Computed values

- cubic STO (No. 221), at 12 GPa: DFT-r2SCAN minimum optical phonon frequency ω_min at the Γ point (imaginary modes negative) 150.6 1/cm
- Cs2TaNbO6 (P4/mmm): DFT-PBEsol minimum optical phonon frequency ω_min at the Γ point (imaginary modes negative) -339.6 1/cm, ⟨ε_∞⟩ 7.010, mean long-wavelength refractive index 2.648
- ordered PbS₀.₅Se₀.₅ (No. 12): PBEsol0 (remark: doubtful: it includes the strain energy of another functional's geometry) energy per atom referenced to the C2/m atomic arrangement -2.042 meV atom⁻¹
- Y₃GaN₄ (No. 221): DFT-PBEsol a-axis length 4.761 Å, density 6.039 g cm⁻³, mean distance to the closest neighbouring atom 2.380 Å
- ordered Sn₀.₅Si₀.₅O₂ (No. 164): DFT-HSE06 calculated minimum direct band gap 3.349 eV
- niobium nitride (No. 109): GLLB-SC calculated minimum direct band gap 1.130 eV
- Pb4Te3Se (R3m): DFT-PBEsol Hill shear modulus 22.37 GPa, isotropic Young's modulus in the Voigt–Reuss–Hill (VRH) scheme 56.25 GPa, elastic constant C11 70.22 GPa, elastic constant C12 19.83 GPa, elastic constant C13 29.36 GPa
- AlSc4N5 (I4/m): PET-OMat-S (machine-learned potential) bulk modulus B 201 GPa
- delta-WN (P-6m2), -1% biaxial strain in the (0001) plane: DFT (LDA) minimum optical phonon frequency ω_min at the Γ point (imaginary modes negative) 490.6 1/cm
- KBiO₂ (No. 166): DFT-PBE minimum optical phonon frequency ω_min at the Γ point (imaginary modes negative) -67.72 1/cm
- NaLaZr₂O₆ (No. 123): SevenNet-0 (machine-learned potential) cell volume per atom 14.4 Å3/atom
- ordered Hf₀.₅Zr₀.₅S₂ (No. 164): PBE+D3(BJ) (remark: without LO-TO splitting) ω_max(Γ) 346 1/cm
- NaIn (No. 227): SevenNet-l3i5 (machine-learned potential) cell volume per atom 26.3 Å3/atom [experimental value: volume 24.63 Å³/atom (diffraction)]
- ZrSeTe, freestanding sheet, -2% uniaxial strain in its plane, at right angles to a shortest lattice vector: DFT-PBEsol (remark: doubtful) WF 4.92 eV
- BiAsTe₂ (No. 156): PBE+D3(BJ) density 7.563 g cm⁻³, mean distance to the closest neighbouring atom 2.944 Å, a-axis length 4.215 Å, lattice constant c 23.08 Å, average Te-site bond length (first coordination sphere) 3.060 Å
- ordered Mg₀.₂Zn₀.₈O (No. 160), +1% biaxial strain in the (10-10) plane: MACE-MPA-0 (machine-learned potential) cell volume per atom 12.5 Å3/atom
- MnPdPtCo (No. 99): DFT-PBE average DOS within approximately ±0.2 eV of the Fermi level 1.307 states/eV per atom, ⟨v_F⟩ 2.434 10⁵ m/s, spin polarization ratio near the Fermi energy -14.64 %, largest local spin magnetic moment μ_spin 3.260 μB
- AuHg₃ (No. 221): DFT-PBEsol formation energy from the elements 0.10 eV atom⁻¹
- ErMn₆Si₃P (No. 187): DFT-PBE cell volume per atom 13.3 Å3/atom
- Mg2CdZnO4 (P4mm), -0.8% uniaxial strain along [110]: DFT-PBEsol (remark: without LO-TO splitting) ω_max(Γ) 564 1/cm
- Ba₂ZrTiO₆ (No. 123), +1.2% uniaxial strain along [110]: MACE-MPA-0+D3(BJ) (machine-learned potential) E_strain 1.495 meV atom⁻¹, stress along the uniaxial loading direction (positive for tension) 2.826 GPa
- Zn2SnGeO6 (R3), -2.4% biaxial strain in the (0001) plane: optB88-vdW E_strain 14.82 meV atom⁻¹, average in-plane stress (σ_xx + σ_yy)/2 (tensile > 0) -9.153 GPa
- LuYZrTa (No. 25), -2.25% biaxial strain in the (001) plane, other dimensions held: revTPSS average DOS within approximately ±0.2 eV of the Fermi level 1.053 states/eV per atom, ⟨v_F⟩ 2.482 10⁵ m/s
- Ga₄HfO₈ (No. 12): MACE-MPA-0 (machine-learned potential) minimum optical phonon frequency ω_min at the Γ point (imaginary modes negative) 93.47 1/cm